Computed values

According to DFT (PBEsol), Cu3S2Se (R3m) (remark: without LO-TO splitting) has a highest phonon wavenumber at q = 0 (without LO–TO splitting) of 334 cm^-1.
According to DFT (r2SCAN), tetragonal Li₄UO₅ (I4/m) (+0.75% biaxial strain in the (001) plane) (remark: without LO-TO splitting) has a highest phonon wavenumber at q = 0 (without LO–TO splitting) of 712 cm^-1.
According to DFT (PBEsol), monoclinic TaNb₂Mo₈ (C2/m) (remark: without LO-TO splitting) has a highest phonon wavenumber at q = 0 (without LO–TO splitting) of 255 cm^-1.
According to rVV10, tetragonal CO₂ (P4₂/mnm) (at 0.5 GPa) (remark: without LO-TO splitting) has a highest phonon wavenumber at q = 0 (without LO–TO splitting) of 2275 cm^-1. Experimentally, CO2 (alpha-CO2 (cubic), Pa-3) has a highest zone-centre phonon of 2344 cm⁻¹ (film, 65 K, infrared transmission spectroscopy).